With HSE06@PBE, we obtain for a (110)-oriented zinc-blende BP surface (d_slab = 16.1 Å) a computed smallest direct gap of 2.361 eV. When BP (F-43m) is measured, the smallest direct gap is 4.25 eV (film, photo- and electroreflectance).